First-principles data

When Al2MgO4 (Fd-3m) is measured, the bulk modulus is 194 GPa (cubic spinel, single crystal, high-pressure single-crystal XRD). According to DFT (PBEsol), normal spinel Al₂MgO₄ has a bulk modulus of 190 GPa.

According to PET-OMAD-S (machine-learned potential), elpasolite Cs₂F₆InNa has a bulk modulus of 37 GPa.

According to DFT (PBEsol), AsLi₂PZn₂ (P4̄m2, No. 115) has a bulk modulus of 65 GPa.

At the PET-OMat-S (machine-learned potential) level, C₂VWZr (R3m, No. 160) shows a bulk modulus of 220 GPa.